Calculations on Ag3In2Sn (space group No. 123) (ε_[100] = +1.5%, uniaxial) with r²SCAN (remark: doubtful) yield an E(ε) − E(0) of 0.350 meV atom⁻¹. With PBEsol, we obtain for TaOS (space group No. 65) an average volume per atom of 15 A^3/atom. With PBEsol, we obtain for MgNd2Cu2 (space group No. 127) ((001) biaxial strain, ε = -2.4%) a spin polarisation in the vicinity of the Fermi level of 81.54 %, a maximum atom-resolved spin moment of 3.177 μ_B and an average of the two in-plane principal stresses (tension taken as positive) of -0.972 GPa. Calculations on WMoSe4 (space group No. 187) ((0001) plane strained biaxially by +2.25%, remaining dimensions unchanged) with GFN1-xTB (tight binding) (remark: without LO-TO splitting) yield a highest-frequency Γ mode without LO–TO splitting of 294 cm-1. With GW (G₀W₀@PBE), we obtain for HfTiO4 (space group No. 119) (+0.75% [110]/[001] shear strain) (remark: doubtful: the cells may differ in a second way, such as a distortion that only some of them made, so their differences needn't come from the stated change) a calculated direct band gap of 4.596 eV. With LDA, we obtain for a two-dimensional structure of Pb4SSeTe2 (remark: doubtful) an E_vac − E_VBM of 4.8 eV. Calculations on SbI3 (space group No. 173) (ε_[11-20] = -2.4%, uniaxial) with LDA (remark: doubtful) yield an average volume per atom of 38 A^3/atom. In experiments on unstrained SbI3 (R-3), the volume is 42.20 Å³/atom (diffraction). Calculations on GaBAs2 (space group No. 115) with PBEsol yield a mass per unit volume of 5.363 g/cm³, an avg. NN distance rNN of 2.210 Å, a unit-cell edge length a of 3.649 Å, a lattice parameter c of 5.358 Å and an average distance from the B site to its 4 nearest neighbors of 2.151 Å. Calculations on AsScSeTe2 (space group No. 160) with PBE+D3(BJ) yield a shear modulus (VRH average) of 34.44 GPa, an E_VRH of 84.57 GPa, a stiffness matrix element C11 of 98.66 GPa, a stiffness matrix element C12 of 25.69 GPa and a stiffness matrix element C13 of 33.73 GPa. With PBE, we obtain for zinc-blende ZnSe (space group No. 216) ((001) plane strained biaxially by +1%, remaining dimensions unchanged) an avg. NN distance rNN of 2.498 Å, a shortest Se–X distance (X in the first shell) of 2.498 Å and a longest Se–neighbour distance in the first coordination sphere of 2.498 Å. Calculations on NaInSnO4 (space group No. 26) (cell parameters taken from CuInSnO4) with PBE yield a calculated bandgap of 1.5 eV. Calculations on zinc-blende ZnS (space group No. 216) ((001) biaxial strain, ε = +0.5%) with PBEsol yield an average volume per atom of 19 A^3/atom. In the lab, unstrained ZnS (F-43m) shows a volume of 20.51 Å³/atom (diffraction). With PBE, we obtain for MgCdTe2 (space group No. 156) an E_form of -0.7 eV/atom. With RPBE, we obtain for Al4PAs3 (space group Pmm2) (+2.25% biaxial strain in the (001) plane) a directional harmonic mean hole mass ⟨1/mh*⟩⁻¹ of 0.241 mₑ, an E(ε) − E(0) of 7.707 meV atom⁻¹ and an average of the two in-plane principal stresses (tension taken as positive) of 2.316 GPa. Calculations on c-BN with LAK yield a bulk modulus of 385 GPa. Experimentally, it has a bulk modulus of 387 GPa (cubic). With PET-OMAD-S (machine-learned potential), we obtain for TiTaNbRu3 (space group Pmm2) (-0.75% biaxial strain in the (001) plane) an average volume per atom of 15 A^3/atom. Calculations on CuO (space group No. 131) ((001) biaxial strain, ε = +0.75%) with PET-OMAD-S (machine-learned potential) yield an average volume per atom of 11 A^3/atom. Experiment gives unstrained CuO (C2/c) a volume of 10.13 Å³/atom (diffraction). Calculations on Nb2CuAl (space group No. 47) ((001) biaxial strain, ε = -1%) with PBEsol yield a DOS within ~0.2 eV of EF of 0.626 states/eV per atom, an avg. Fermi velocity vF of 3.931 10⁵ m/s, an E(ε) − E(0) of 2.109 meV atom⁻¹ and an average of the two in-plane principal stresses (tension taken as positive) of -2.364 GPa. Calculations on Pt5InP (space group No. 123) ((110) biaxial strain, ε = +0.5%) with PBE yield a strain perpendicular to the (110) plane of -0.357 %. Calculations on MgCdZn2S4 (space group No. 6) with PBEsol yield a minimum optical phonon frequency ω_min at the Γ point (imaginary modes negative) of 47.85 cm-1. With AM05, we obtain for Mo2CoNi2 (space group No. 107) (cell parameters taken from Fe2CoNi2) a net magnetization of 0.3 Bohr magnetons per atom. With SevenNet-0+D3(BJ) (machine-learned potential), we obtain for CuAu-ordered AlGaAs2 ((110) biaxial strain, ε = +1.5%) an E(ε) − E(0) of 2.951 meV atom⁻¹ and an average of the two in-plane principal stresses (tension taken as positive) of 1.366 GPa. With rVV10, we obtain for a two-dimensional structure of GeSc2Se2Te2 (remark: doubtful: the gap is so narrow that the bands may be crossed or inverted) a calculated direct band gap of 0.165 eV. With HSE06@PBE, we obtain for Ga3AlSb4 (space group No. 25) (uniaxial [010] strain of +1.5%, laterally clamped) a calculated direct band gap of 0.814 eV.